Calculated properties

1. In4GaAsSb4 [Imm2], -1.2% (001) biaxial strain: PET-OMat-S (machine-learned potential) (remark: without LO-TO splitting) maximum zone-center phonon frequency (no LO-TO splitting) 200 cm⁻¹
2. Na2BaSiTe4 [I-42m]: PBEsol (remark: without LO-TO splitting) maximum zone-center phonon frequency (no LO-TO splitting) 344 cm⁻¹
3. Li2HgSiSSe3 [Cm]: PET-MAD-S 1.6 (machine-learned potential) (remark: without LO-TO splitting) maximum zone-center phonon frequency (no LO-TO splitting) 489 cm⁻¹
4. CaFe2Al3 [P4/mmm], shear strain of +2.25% between the [110] and [001] directions: r2SCAN (remark: without LO-TO splitting) maximum zone-center phonon frequency (no LO-TO splitting) 365 cm⁻¹
5. CaScLi2Ga2 [P-3m1], +4.5% (0001) biaxial strain: HSE06 (remark: without LO-TO splitting) maximum zone-center phonon frequency (no LO-TO splitting) 341 cm⁻¹
6. MgCdO2 [Pmmn]: MACE-MPA-0 (machine-learned potential) (remark: without LO-TO splitting) maximum zone-center phonon frequency (no LO-TO splitting) 483 cm⁻¹
7. Heusler TiCo2Sn [Fm-3m]: r2SCAN (remark: without LO-TO splitting) maximum zone-center phonon frequency (no LO-TO splitting) 232 cm⁻¹
8. Al2CO [I-42d]: r2SCAN (remark: without LO-TO splitting) maximum zone-center phonon frequency (no LO-TO splitting) 830 cm⁻¹
9. Sc3In2N5 [I4/mmm]: r2SCAN (remark: without LO-TO splitting) maximum zone-center phonon frequency (no LO-TO splitting) 629 cm⁻¹
10. TaSnPtS6 [Cm]: rVV10 (remark: without LO-TO splitting) maximum zone-center phonon frequency (no LO-TO splitting) 332 cm⁻¹
11. La3TaO7 [C2221]: r2SCAN (remark: without LO-TO splitting) maximum zone-center phonon frequency (no LO-TO splitting) 815 cm⁻¹
12. MoWSi2C4 [P3m1]: PBEsol (remark: without LO-TO splitting) maximum zone-center phonon frequency (no LO-TO splitting) 816 cm⁻¹
13. SrN6 [Fddd], at 2.5 GPa: r2SCAN (remark: without LO-TO splitting) maximum zone-center phonon frequency (no LO-TO splitting) 2202 cm⁻¹
14. BaSrPt2Ge6 [Amm2], -1% uniaxial strain along [001]: PBEsol (remark: without LO-TO splitting) maximum zone-center phonon frequency (no LO-TO splitting) 239 cm⁻¹
15. AgIn2PSe2 [I-4m2], -1% (001) biaxial strain: PET-MAD-S 1.6 (machine-learned potential) (remark: without LO-TO splitting) maximum zone-center phonon frequency (no LO-TO splitting) 315 cm⁻¹
16. CuGa3As2Te2 [P-4m2]: PBEsol (remark: without LO-TO splitting) maximum zone-center phonon frequency (no LO-TO splitting) 253 cm⁻¹
17. CuAlS2 [P63/mmc]: r2SCAN+D3(BJ)-ATM (remark: without LO-TO splitting) maximum zone-center phonon frequency (no LO-TO splitting) 510 cm⁻¹ [observed: CuAlS2 (I-42d): highest zone-centre phonon 446 cm⁻¹ (single crystal, 300 K, Raman scattering)]
18. Sc2HfZn [P4/mmm]: r2SCAN (remark: without LO-TO splitting) maximum zone-center phonon frequency (no LO-TO splitting) 193 cm⁻¹
19. cinnabar CdTe, (10-10) plane strained biaxially by +2.4%, remaining dimensions unchanged: PBEsol (remark: without LO-TO splitting) maximum zone-center phonon frequency (no LO-TO splitting) 150 cm⁻¹ [observed: unstrained CdTe (F-43m): highest zone-centre phonon 141 cm⁻¹ (Raman scattering)]
20. Cu2ZnSiS2Se2 [Fmm2], at 6 GPa: PBEsol (remark: without LO-TO splitting) maximum zone-center phonon frequency (no LO-TO splitting) 489 cm⁻¹
21. MgHg4Se4Te [I-4m2], +1.2% (001) biaxial strain: PBEsol (remark: without LO-TO splitting) maximum zone-center phonon frequency (no LO-TO splitting) 271 cm⁻¹
22. Mg3SSe2 [Immm]: r2SCAN (remark: without LO-TO splitting) maximum zone-center phonon frequency (no LO-TO splitting) 261 cm⁻¹
23. BaMgAl [I4/mmm], under uniaxial strain of +2% in the [110] direction, other dimensions fixed: PBEsol (remark: without LO-TO splitting) maximum zone-center phonon frequency (no LO-TO splitting) 287 cm⁻¹
24. wurtzite BeO [P63mc], -1% uniaxial strain along [1-100]: SG4 (remark: without LO-TO splitting) maximum zone-center phonon frequency (no LO-TO splitting) 875 cm⁻¹ [observed: unstrained BeO (bromellite, P63mc): highest zone-centre phonon 1097 cm⁻¹ (Raman)]